LaCu₂Ga (space group P6₃/mmc) by SevenNet-0 (machine-learned potential) (remark: doubtful: it relaxed to a cell whose proportions differ from the given one's by over 8%) -> volume 19 Å³ per atom
Hf₂WPt (space group P4/mmm) by rSCAN -> volume 18 Å³ per atom
dipotassium hexafluorostannate (space group Fm3̄m) by PET-MAD-S 1.6 (machine-learned potential) -> volume 16 Å³ per atom
TiNi₂ (space group Immm) by GGA-PBEsol -> volume 12 Å³ per atom
PbTi₂SnO₆ (space group Amm2), [100] axis strained uniaxially by -0.5% by r²SCAN -> volume 13 Å³ per atom
AgCu₂Al₃In (space group Amm2) by HSE -> volume 16 Å³ per atom
KBa₂O₆Br (space group R3̄) by GGA-PBEsol -> volume 15 Å³ per atom
Ta₃Ru₃Ga₂ (space group R3m) by r²SCAN -> volume 15 Å³ per atom
PtGe3Ni2Si3 (space group Amm2), at 16 GPa by r²SCAN -> volume 13 Å³ per atom
LaMnIn₅ (space group P4/mmm), (100) in-plane biaxial strain of -1% by GGA-PBEsol -> volume 23 Å³ per atom
Al₅NPAs₃ (space group Imm2) by GGA-PBEsol -> volume 19 Å³ per atom
zinc monosulfide (space group P6₃mc), [112̄0] axis strained uniaxially by +1.2% by GGA-PBEsol -> volume 19 Å³ per atom [expt.: unstrained ZnS (16-layer polytype, P63mc): volume = 19.78 Å³/atom (diffraction)]
Sn2PtS3Se3 (space group P3m1), at 4.5 GPa by r2SCAN+D3(BJ) -> volume 21 Å³ per atom
Ga₅N₂PSb₂ (space group R3m) by PET-OMat-S (machine-learned potential) -> volume 20 Å³ per atom
Zr₄Ti₄CuAg₃ (space group Cm), (010) in-plane biaxial strain of -1.5% by r²SCAN -> volume 18 Å³ per atom
ordered BaCaZnAs₀.₅P₀.₅Bi (space group Cm) by SOGGA -> volume 28 Å³ per atom
platinum (space group R3̄m) by EAM (force field) -> volume 15 Å³ per atom [expt.: Pt (Fm-3m): volume = 15.09 Å³/atom (diffraction)]
Cu₂HgSnS₂Se₂ (space group P1), 4 GPa by r²SCAN -> volume 22 Å³ per atom
ScSF (space group Pmmn) by r2SCAN+D3(BJ) -> volume 18 Å³ per atom
RuZn (space group Pm3̄m) by vdW-DF-cx -> volume 13 Å³ per atom
SrRh₂SiGe (space group Cm) by HSE -> volume 18 Å³ per atom
CaCu₂O₃ (space group Pmmn), [100] axis strained uniaxially by -1.5% by r²SCAN -> volume 12 Å³ per atom
TiC (space group P-6m2) by WC -> volume 11 Å³ per atom [expt.: TiC (Fm-3m): volume = 10.13 Å³/atom (diffraction)]
Mg₄CuPdGe₂ (space group P6̄m2), [11̄00] axis strained uniaxially by +2% by GGA-PBEsol -> volume 18 Å³ per atom